First-principles data

With DFT (LDA), we obtain for Ag2Ga2SSe3 (space group C2) (remark: without LO-TO splitting) a maximum zone-center phonon frequency (no LO-TO splitting) of 350 cm^-1.

Calculations on Co2Al3 (space group P-3m1) with optB88-vdW yield a C33 of 288.9 GPa, a C44 of 74.25 GPa, a νH of 0.267, a longitudinal sound speed in the polycrystalline material of 7.080 km s⁻¹, a shear sound speed (polycrystalline) of 3.994 km s⁻¹ and a Debye temperature ΘD from the average sound velocity of 554.3 K.

Experiment gives WS2 (P63/mmc) a band gap of 1.35 eV (layer-type). Calculations on tungstenite (tungsten disulfide) (space group P63/mmc) with DFT (LDA) yield a calculated VBM–CBM gap of 0.84 eV.

Calculations on CsSrTlI6 (space group P312) with hybrid DFT (HSE06) yield a calculated lowest direct bandgap of 1.815 eV.

Calculations on distrontium cuprate (space group Immm) ((001) biaxial strain, ε∥ = +2.4%, ε⊥ = 0) with SevenNet-0 (machine-learned potential) yield an energy relative to the unstrained structure of 10.27 meV atom⁻¹ and a ⟨σ∥⟩ (tension positive) of 4.343 GPa.

Calculations on half-Heusler ScPtSb with DFT-PBEsol yield a calculated lowest direct bandgap of 0.888 eV.

With DFT-PBEsol, we obtain for SrAgZn2Al (space group Imm2) a formation energy from the elements of -0.22 eV per atom.

Calculations on SrZrP2O8 (space group C2/m) with hybrid DFT (HSE06) yield a formation energy from the elements of -2.96 eV per atom.

Calculations on TaRhNi2 (space group I-4m2) with MACE-MPA-0 (machine-learned potential) yield a minimum optical phonon frequency ω_min at the Γ point (imaginary modes negative) of 129.1 cm^-1.

With MACE-MPA-0+D3(BJ) (machine-learned potential), we obtain for Al3VO4Cl4 (space group Fmm2) a minimum optical phonon frequency ω_min at the Γ point (imaginary modes negative) of 92.27 cm^-1.

Calculations on Al3P2As (space group P-4m2) with SCAN+rVV10 yield a volume per atom of 21.1 Å3/atom.

With DFT-PBEsol, we obtain for Ru2Cu2Zn3Cd (space group Fmmm) (-1% isotropic strain within the (001) plane) (remark: without LO-TO splitting) a maximum zone-center phonon frequency (no LO-TO splitting) of 294 cm^-1.

Calculations on Bi2P2Te4I3Br (space group Cm) with DFT (LDA) yield a volume per atom of 32.0 Å3/atom.

In the lab, unstrained CrB4 (Immm) shows a volume of 7.45 Å³/atom (diffraction). Calculations on chromium tetraboride (space group Immm) (-0.8% uniaxial strain parallel to [100]) with hybrid DFT (HSE06) yield a volume per atom of 7.2 Å3/atom.

With DFT-PBEsol, we obtain for TaW4Ti (space group Cmm2) an electron-phonon resistivity at 300 K of 19.4 μΩ-cm.

With DFT (r2SCAN), we obtain for Ba3OSe2 (space group P-3m1) a calculated lowest direct bandgap of 2.417 eV.

Calculations on Sc4MoAl3 (space group I4/mmm) with SCAN (remark: doubtful: it includes the strain energy of another functional's geometry) yield a formation energy from the elements of -0.39 eV per atom.

Calculations on HfTi3N4Br4 (space group Pm) with HSE06+D3(BJ) yield a hole conductivity effective mass (directional harmonic mean) of 0.913 m₀, a GH of 29.69 GPa, a Young's modulus (Voigt–Reuss–Hill average) of 77.41 GPa, a highest Γ-point phonon frequency of the simulation cell of 755.0 cm^-1, an excess enthalpy over a mechanical mixture of R-3m TiNBr and R-3m HfNBr of 15.99 meV atom⁻¹ and a νH of 0.304.

With PBEsol+DMFT, we obtain for molybdenum dinitride (space group P63/mmc) (+1.2% uniaxial strain parallel to [11-20]) a largest local d moment surviving at long times in the paramagnet of 0.000 μB and a maximum equal-time d-shell moment of 1.672 μB.

With hybrid DFT (HSE06), we obtain for Sr2MgSb2 (space group Cmc21) (-2.4% uniaxial deformation along [001], cell otherwise fixed) a minimum optical phonon frequency ω_min at the Γ point (imaginary modes negative) of 61.52 cm^-1.

With hybrid DFT (HSE06), we obtain for Hg3ZnS4 (space group R3m) a calculated VBM–CBM gap of 0.80 eV.

Calculations on KSnS3 (space group P-1) (-1.5% isotropic strain within the (001) plane) with DFT (r2SCAN) yield a volume per atom of 27.5 Å3/atom.

Calculations on LiBiOSe (space group P4/nmm) (-2.25% isotropic strain within the (001) plane) with SevenNet-l3i5+D3(BJ) (machine-learned potential) yield a volume per atom of 17.1 Å3/atom.

With r2SCAN+rVV10, we obtain for ordered Ta0.2Nb0.8 (space group R-3m) (constrained to the TaMo4 lattice) a N(E) within ~0.2 eV of EF of 1.184 states/eV per atom.

Calculations on BeCdHgZnS4 (space group Pm) with DFT (r2SCAN) yield a static relative permittivity of 11.8.

With MACE-MPA-0 (machine-learned potential), we obtain for MgH2CdO2Cl2 (space group P3m1) (remark: without LO-TO splitting) a maximum zone-center phonon frequency (no LO-TO splitting) of 3576 cm^-1.

With DFT-PBEsol, we obtain for ordered Ta0.5Nb0.5As2 (space group Cm) (+3% uniaxial deformation along [001], cell otherwise fixed) (remark: without LO-TO splitting) a maximum zone-center phonon frequency (no LO-TO splitting) of 272 cm^-1.

With DD-RSH-CAM, we obtain for ordered Cd0.6Hg0.4Te (space group I-4m2) a calculated VBM–CBM gap of 0.92 eV.

With DFT (LDA), we obtain for CsPbBiF6 (space group P312) a formation energy from the elements of -2.47 eV per atom.

Calculations on TaNbSiGe (space group Pmm2) with AM05 yield a formation energy from the elements of -0.34 eV per atom.

Calculations on N2S3O (space group Cc) (under an applied pressure of 4 GPa) with r2SCAN+rVV10 yield a calculated VBM–CBM gap of 2.14 eV.

Calculations on GaAlPSb (space group R3m) with DFT-PBEsol yield a calculated VBM–CBM gap of 0.32 eV.